DFT results

Crystal, Space group, System, Functional, Remark, Electron affinity [eV], experiment
γ-InSe, R3m, "sheet, 1 layer", r2SCAN+D3(BJ), -, 4.25, "InSe (layered, R3m): electron affinity = 4.45 eV (few layers)"
CuV2O6 (1 0 0), #2, 3.5 Å film, PBEsol, -, 5.99, -
ordered In0.5Ga0.5Se, #164, "isolated sheet, 2 layers", r2SCAN+D3(BJ), -, 4.18, -
ordered AlTe0.5Se0.5, -, isolated sheet, PBE, doubtful, 3.62, -